Computed values

Mn$_{2}$Te$_{4}$Zn (Fd$\bar{3}$m, cubic), (110) in-plane biaxial strain of -0.8% / DFT (PBE) / volume 26.9 Å³ per atom
Ge$_{3}$SiW$_{2}$ (Amm2, orthorhombic) / DFT (PBE) / volume 15.0 Å³ per atom
Ge$_{5}$Si$_{4}$Zr (I$\bar{4}$m2, tetragonal) / DFT (PBEsol) / density 4.174 g/cm3 / average nearest-neighbor distance 2.422 angstrom / unit-cell edge length a 3.923 angstrom / length of lattice vector c 29.30 angstrom / mean distance d$_{avg}$ of the 4 nearest atoms from the Zr site 2.654 angstrom
BiSb$_{5}$Se$_{6}$ (P3m1, trigonal) / PBE+D3(BJ) / density 6.566 g/cm3 / average nearest-neighbor distance 2.864 angstrom / unit-cell edge length a 4.110 angstrom / length of lattice vector c 22.33 angstrom / average distance from the Se site to its first coordination shell 3.002 angstrom
AgAlS2 (P3m1) / PBE+D3(BJ) / energy difference ΔE with respect to the I$\bar{4}$2d phase -12.37 meV atom⁻¹
NbRu$_{5}$Ta$_{2}$Ti$_{2}$ (P4/mmm, tetragonal) / SevenNet-0 (machine-learned potential) / volume 15.5 Å³ per atom
Ca$_{2}$I$_{2}$MgN$_{2}$Zn (Cmm2, orthorhombic), with the lattice vectors of Ca$_{2}$MgCdN$_{2}$I$_{2}$ / PBEsol+D3 (remark: doubtful) / orientationally averaged effective hole mass (harmonic average) 1.799 m0
BrNbP (P$\bar{6}$m2, hexagonal) / PBE+D3(BJ) / density 5.835 g/cm3 / average nearest-neighbor distance 2.582 angstrom / unit-cell edge length a 3.263 angstrom / length of lattice vector c 12.58 angstrom / mean distance d$_{avg}$ of the 6 nearest atoms from the Nb site 2.582 angstrom
Cd$_{2}$SSe (R3m, rhombohedral), (0001) in-plane biaxial strain of -1% / DFT (PBEsol) / volume 26.2 Å³ per atom
BaFe$_{2}$O$_{6}$Ti (R3, rhombohedral), uniaxially strained by +2% along [0001], zero transverse strain / HSEsol / magnetic moment 0.00 Bohr magnetons per atom
Hf$_{4}$S$_{6}$SeTe (Pm, monoclinic) / PBE+D3(BJ) / formation energy -1.52 eV atom⁻¹
AgAu (Pm$\bar{3}$m, cubic) / DFT (PBE) / formation energy -0.02 eV atom⁻¹ [measured: Ag0.5Au0.5 (alloy, Fm-3m): formation enthalpy = -0.95 kcal/mol (solid solution)]
zinc-blende tantalum carbide / r2SCAN+D3(BJ)-ATM / calculated band gap 0.00 eV
bismuth manganite (R3, rhombohedral) / DFT-LDA (remark: not the ground state) / calculated band gap 0.27 eV [measured: BiMnO3 (monoclinic distorted perovskite, C2/c): band gap = 0.9 eV (powder, soft X-ray emission and absorption)]
MgPb$_{4}$Se$_{3}$Te$_{2}$ (Cm, monoclinic), shear strain of +0.75% between the [100] and [010] directions / DFT (PBE) / calculated band gap 0.78 eV
O3-type sodium chromium disulfide (R$\bar{3}$m, rhombohedral), -3% biaxial strain parallel to (0001), zero out-of-plane strain / MACE-MPA-0 (machine-learned potential) / lowest zone-center optical phonon frequency (negative if imaginary) 153.8 cm-1